compound; space group; system; method; remark; result; experimental value
Sn3Se5S; -; isolated sheet, under an in-plane biaxial strain of -1%; DFT-HSE06; doubtful: the step to a band edge, which was taken from another method's bands, may not hold here; EA 5.08 eV; -
pyrite-type PdS2; Pa-3; -; DFT-PBE; -; average volume per atom 17.6 Å³/atom; PdS2 (Pbca): volume = 18.99 Å³/atom (diffraction)